Simulation summary

Formula & Symmetry & System & Method & Remark & Result & experimental value \\
\hline
HfSiO$_4$ & I4$_1$/amd & - & OFR2 & - & ΔE$_f$ -3.27 eV atom⁻¹ & formation enthalpy = -2050 kJ/mol (powder, 298 K, drop solution calorimetry) \\
Cs2SiH2F4 & C2/m & (010) surface, 11.8 Å film & N12-SX & - & EA 1.46 eV & - \\
ScSeCl & Pmmn & - & HSE06+D3 & - & calculated bandgap 2.37 eV & - \\
Sn2HfSiO6 & R3 & sheet, 3 layers & HSEsol & - & calculated bandgap 2.88 eV & - \\
Nb$_4$AlC$_3$ MAX phase & - & Fe$_{\mathrm{Al}}$ defect, 16.7% Fe & GGA-PBEsol & - & mean density of states in a window of roughly ±0.4 eV centred on E$_F$ 0.304 states/eV per atom; spin polarization P close to the Fermi level -17.49 %; M$_{tot}$ per cell 3.072 Bohr magnetons; maximum atom-resolved spin moment 2.870 Bohr magnetons & - \\
cryolite-type Na$_3$ScF$_6$ & - & (001) facet, 12.2 Å film & r²SCAN & - & calculated minimum vertical band gap 7.263 eV & - \\
La2Ni2O5 & P42/m & - & r²SCAN & doubtful & hole effective mass (harmonic mean over directions) 7.925 m0 & - \\
Ta5W4Mo & P4/mmm & (110) surface, 9.1 Å film & GGA-PBEsol & - & WF 4.81 eV & - \\
Sn$_2$Ge$_3$ & C2 & Sb$_{\mathrm{Sn}}$ defect (next to 2 Ge and 2 Sn), 1 in 12 & GGA-PBEsol & - & energy of substitution 0.48 eV & - \\
Ti12Mo2FeNi & Cmmm & - & GGA-PBEsol & - & mean density of states in a window of roughly ±0.4 eV centred on E$_F$ 1.350 states/eV per atom; alloy formation enthalpy from the I4/mmm parent compounds Ti$_6$MoFe and Ti$_6$MoNi -5.341 meV per atom & - \\
Fe2Mn & P-3m1 & - & GGA-PBEsol & - & cell parameter a 3.942 Å; lattice constant c 2.384 Å; density 8.622 g/cc; mean nearest-neighbour distance 2.384 Å; average bond length from Mn to its 8 closest atoms 2.406 Å & - \\
MgZn$_3$Sn$_2$O$_8$ & Imm2 & Cu$_{\mathrm{Zn}}$ defect (6-fold site), 1 in 6 & r2SCAN+rVV10 & - & M$_{tot}$ per cell 1 Bohr magnetons; maximum atom-resolved spin moment 0.691 Bohr magnetons & - \\